Simulation summary

* K₂V₄O₉ (potassium vanadium oxide) (I4̄): r2SCAN+U volume 17.4 Å³ per atom
* zirconium monochloride (R3̄m): rev-vdW-DF2 volume 21.9 Å³ per atom [expt.: volume 22.37 Å³/atom (diffraction)]
* LuWO₄ (lutetium tungsten oxide) (P1̄): r²SCAN volume 12.3 Å³ per atom
* Li₂Y₂MoO₅ (lithium yttrium molybdenum oxide) (P1̄): r²SCAN volume 11.4 Å³ per atom
* Cs₂Na₂Te (cesium sodium telluride) (P6₃/mmc): GGA-PBE volume 57.5 Å³ per atom
* Cs₂NaMn₃P₃ (cesium sodium manganese phosphide) (P4/nmm): r2SCAN+rVV10 volume 23.7 Å³ per atom
* Au₃SI (R3m): rev-vdW-DF2 volume 27.9 Å³ per atom
* Ba₂HfReO₆ (barium hafnium rhenium oxide) (P4/mmm): HSE volume 13.8 Å³ per atom